LDA gives a neutral zirconium monovacancy in zirconium titanium nitride (ZrTiN) (Pmn2_1) (pure-element reservoirs, 24-atom supercell) an energy of formation of 3.89 eV.
PET-OMat-S (machine-learned potential) gives a neutral phosphorus monovacancy in cobalt phosphide (Co2P) (I4/mmm) ((001) biaxial strain ε = +1.5%, 24-atom cell, Co-rich limit) an energy of formation of 3.88 eV.
LDA predicts that ordered Ga0.5Al0.5P0.5Sb0.5 (R3m) has an E_form of -0.24 eV atom⁻¹.
SCAN gives the (11-20) surface of Zn2SeTe (P3m1) (10.3 Å film) (remark: doubtful: it includes the strain energy of another functional's geometry) a surface energy per unit area of 0.27 J/m2.
SevenNet-0 (machine-learned potential) gives a (101)-oriented tetragonal FeZr2 surface (t_film = 6.3 Å) a surface energy per unit area of 1.64 J/m2.
LDA predicts that manganese cobalt silicide (MnCoSi) (Pnma) has a net magnetic moment μ of 0.83 Bohr magnetons per atom.
PBE+D3(BJ) gives LiC6 (P6/mmm) a D(E) averaged from about 0.2 eV below to about 0.2 eV above E_F of 0.158 states/eV per atom.
PET-OMat-S (machine-learned potential) predicts that gallium phosphide (GaP) has a volume of 20.9 A^3/atom. In experiments on it, the volume is 20.24 Å³/atom (diffraction).
SevenNet-l3i5 (machine-learned potential) gives a neutral cadmium monovacancy in defect chalcopyrite Ga2CdSe4 (I-4) (pure-element reservoirs, 35-atom supercell) an energy of formation of 2.63 eV.
r2SCAN predicts that a neutral Zn vacancy (site 3 of 6) in Zn6SSe5 (P3m1) (48-atom cell) (remark: doubtful) has a net magnetic moment of the simulation cell (spin only) of 0.273 Bohr magnetons and a largest single-site spin moment (m_max) of 0.031 Bohr magnetons.
SCAN predicts that a substitutional antimony impurity at the silicon site (site 1 of 3) in 6H-SiC (P6_3mc) (5.56% Sb-doped) has a calculated E_gap (HOMO-LUMO) of 0.000 eV.
r2SCAN gives Ga4P3N (Cm) an average distance from P to its 4 nearest neighbors of 2.276 Å and an average distance from N to its 4 nearest neighbors of 2.041 Å.
MACE-MPA-0 (machine-learned potential) gives a neutral oxygen interstitial in ordered Sn0.25Si0.75O2 (Cmmm) (pure-element reservoirs, 24-atom supercell) an energy of formation of 3.03 eV.
r2SCAN+D3(BJ) predicts that a nanosheet of MoSeTe (P-3m1) (4L) has a harmonic average of the effective mass of holes over crystal directions of 0.808 m0.
revPBE predicts that a (110)-oriented CsCl-type PdLi surface (Pm-3m) (t_film = 10.4 Å) has a D(E) averaged from about 0.2 eV below to about 0.2 eV above E_F of 0.338 states/eV per atom.
PBE predicts that a neutral Sn vacancy in SnGeO4 (Cmmm) (24-atom cell) has an average outward breathing displacement of the defect's nearest neighbours of 0.059 Å and a greatest distance moved by any host atom of 0.159 Å.